Calculated properties

According to r²SCAN0, NiWO4 (space group P2/c) has a spin magnetic moment of Ni of 1.75 Bohr magnetons. In experiments on NiWO4 (P2/c), the ordered moment is 2.25 μB (for Ni, by neutron diffraction, on a single crystal).